formula	symmetry	method	result	experiment
Be<sub>2</sub>Cd<sub>3</sub>Se<sub>3</sub>Te<sub>2</sub>	No. 160	hybrid DFT (HSE06)	theoretical smallest direct gap 1.210 eV	-
Te	No. 152	DFT (LDA)	theoretical band gap 0.41 eV	band gap = 0.33 eV